DFT results

* Sr4GeTeI2 (P2/m, No. 10), -1.5% uniaxial strain along [100]: hybrid DFT (HSE06) V/N 38.9 Å3/atom
* orthorhombic cadmium diphosphide, -1.5% uniaxial strain along [010]: PBEsol+D3(BJ) V/N 22.0 Å3/atom; vs experiment: unstrained CdP2 (Pna21): volume 23.07 Å³/atom (diffraction)
* BaAuZnIn (R3m): optB88-vdW V/N 28.0 Å3/atom
* Ca4N2HI (R-3m): DFT (r2SCAN) V/N 19.3 Å3/atom